Calculated properties

[GGA-PBE] monoclinic Nb2O8TaTi [Pm]: unit-cell parameter a = 4.861 Å, unit cell dimension b = 2.974 Å, lattice constant c = 9.745 Å, crystallographic density Dx = 6.395 g cm⁻³, average nearest-neighbor distance ⟨dNN⟩ = 1.992 Å, lattice angle β of the conventional cell = 90.85 degrees
[r2SCAN+rVV10] orthorhombic AlClO [Pmmn], [100] axis strained uniaxially by -2%: volume per atom = 14 Å³ per atom; vs lab value: unstrained AlClO (Pmmn): volume = 16.71 Å³/atom (diffraction)
[GGA-PBEsol] S2Se2TiW, sheet (remark: doubtful): density of states at the Fermi level = 0.456 states/eV per atom
[PBEsol+D3(BJ)] In9Ga3Se6TeS5 [P31m], -2% biaxial strain in the (0001) plane: average electron effective mass = 0.12 m_e
[PET-OMAD-S (machine-learned potential)] w-BN: volume per atom = 6 Å³ per atom; vs lab value: BN (F-43m): volume = 5.91 Å³/atom (diffraction)
[GGA-PBE] cubic CaF2 [Fm-3m]: volume per atom = 14 Å³ per atom; vs lab value: volume = 13.58 Å³/atom (diffraction)
[GGA-PBE] cubic Ru3Ta [Pm-3m], cell parameters taken from TaCo3: density of states within about 0.2 eV of the Fermi energy = 0.830 states/eV per atom, mean Fermi velocity ⟨vF⟩ = 6.285 10⁵ m/s
[r2SCAN+D4] wurtzite AlSb [P63mc], -1% biaxial strain in the (11-20) plane: volume per atom = 29 Å³ per atom; vs lab value: unstrained AlSb (F-43m): volume = 28.86 Å³/atom (diffraction)
[GGA-PBEsol] trigonal AlN3Sc2 [P-3m1]: unit-cell parameter a = 3.075 Å, lattice constant c = 7.475 Å, crystallographic density Dx = 4.310 g cm⁻³, average nearest-neighbor distance ⟨dNN⟩ = 2.153 Å
[GGA-PBE] MnTe, sheet, cell parameters taken from CuTe: density of states within about 0.2 eV of the Fermi energy = 0.793 states/eV per atom, spin polarization around the Fermi energy = 5.38 %, largest local spin magnetic moment μ_spin = 1.853 μB
[DFT-LDA] SnO [Cmce] (remark: doubtful: it includes the strain energy of another functional's geometry): formation energy = -1.2 eV/atom; vs lab value: SnO (P4/nmm): formation enthalpy = -68.4 kcal/mol, or -1.48 eV/atom (single crystal, 298 K)
[MACE-MPA-0 (machine-learned potential)] SnSiO4 [Pc], +1% biaxial strain in the (001) plane: energy difference ΔE with respect to the unstrained lattice = 0.778 meV/atom, half-trace of the in-plane stress tensor (compression negative) = 0.759 GPa
[PET-MAD-S 1.6 (machine-learned potential)] tetragonal ordered Al0.5In0.5N [P4/mmm], cell parameters taken from ScInN2: B0 = 127 GPa
[DFT-LDA] monoclinic CdIMnP [Cm]: density of states within about 0.4 eV of the Fermi energy = 0.409 states/eV per atom, largest local spin magnetic moment μ_spin = 3.506 μB
[PET-OMAD-S (machine-learned potential)] orthorhombic O3Se3W2 [Cmmm] (remark: without LO-TO splitting): ω_max(Γ) = 709 1/cm
[DFT-LDA] rhombohedral ordered AlP0.5Sb0.5 [R3m], (10-10) in-plane biaxial strain of -1.5% (remark: without LO-TO splitting): ω_max(Γ) = 436 1/cm
[GGA-PBEsol] tetragonal AlNbO6Ti [P4_2nm], [110] axis strained uniaxially by +2%: unit-cell parameter a = 4.625 Å, lattice constant c = 8.784 Å, crystallographic density Dx = 4.662 g cm⁻³, average nearest-neighbor distance ⟨dNN⟩ = 1.927 Å, minimum distance from O to its nearest neighbors = 1.889 Å, first-shell O bond distance (max.) = 2.029 Å
[r2SCAN meta-GGA] CoAl [P213]: crystallographic density Dx = 5.998 g cm⁻³, average nearest-neighbor distance ⟨dNN⟩ = 2.358 Å, unit-cell parameter a = 4.565 Å, average distance from the Al site to its 13 nearest neighbors = 2.620 Å; vs lab value: CoAl (Pm-3m): density = 6.07 g/cm³ (pycnometric)
[GGA-PBE] tetragonal Al2Ni2PtRu [P4mm] (remark: doubtful): lattice constant c = 9.623 Å
[PBE+D3(BJ)] tetragonal BrHgI [P-4m2]: average electron effective mass = 0.19 m_e
[PBE+D3(BJ)] monoclinic Pt3Se5Te [Cm], (010) in-plane biaxial strain of +1.6%: first-shell Te bond distance (max.) = 2.670 Å, strain component in the direction normal to (010) = -0.882 %
[PW91] Li4Au2GaPb [R3m]: density of states within about 0.2 eV of the Fermi energy = 0.291 states/eV per atom
[GGA-PBEsol] cubic NPr [Fm-3m], (001) in-plane biaxial strain of -0.5% (remark: without LO-TO splitting): ω_max(Γ) = 275 1/cm
[PW91] WMoCuAl5 [P4/mmm], +1.6% biaxial strain in the (001) plane: calculated bandgap = 0.0 eV
[GFN1-xTB (tight binding)] orthorhombic ordered GaP0.6As0.4 [Imm2]: Hill shear modulus = 35.46 GPa, aggregate Young's modulus Y (VRH) = 89.79 GPa, VRH Poisson's ratio = 0.266, hardness (Vickers, empirical estimate) = 5.354 GPa, polycrystalline longitudinal elastic wave velocity vl = 5.111 km s⁻¹, polycrystalline transverse sound velocity = 2.885 km s⁻¹
[PET-OMAD-S (machine-learned potential)] rhombohedral Ag2Au5 [R-3m]: B0 = 147 GPa
[GGA-PBEsol] ordered PtS0.5Se1.5, sheet, strained +1% along both in-plane axes (remark: doubtful): CBM depth below vacuum = 4.3 eV
[MACE-MPA-0 (machine-learned potential)] tetragonal CuO4Pb2Zn [P4/mmm] (remark: without LO-TO splitting): ω_max(Γ) = 714 1/cm
[GGA-PBEsol] WO3 [Pm-3m], +1% biaxial strain in the (001) plane, other dimensions held (remark: doubtful): hole conductivity effective mass (directional harmonic mean) = 1.713 m_e
[PET-MAD-S 1.6 (machine-learned potential)] monoclinic ordered NiGe0.5Si0.5 [P2_1/m], at 8 gigapascals: volume per atom = 12 Å³ per atom
[GGA-PBEsol] MoReS2Te2, sheet: density of states within about 0.2 eV of the Fermi energy = 0.489 states/eV per atom
[WC] orthorhombic ordered W0.5Mo0.5N [Pmm2]: density of states within about 0.2 eV of the Fermi energy = 0.530 states/eV per atom, mean Fermi velocity ⟨vF⟩ = 5.381 10⁵ m/s